Calculated properties

At the PET-OMat-S (machine-learned potential) level, Sc₆ZnTe₂ (P6̄2m) shows a ΔEf of -0.6 eV/atom.
Measurements on Ag2Se (P212121) find a formation enthalpy of -38 kJ/mol (298 K). At the LDA level, Ag₂Se (Pnma) (remark: doubtful: it includes the strain energy of another functional's geometry) shows a ΔEf of 0.0 eV/atom.
In the lab, TeO2 (P41212) shows a formation enthalpy of -322.7 kJ/mol. According to MACE-MPA-0 (machine-learned potential), TeO₂ (Ima2) has a ΔEf of -1.2 eV/atom.
According to PBEsol, Al₄Co₄Ni₄Cu₃Ag (Immm) has a ΔEf of -0.2 eV/atom.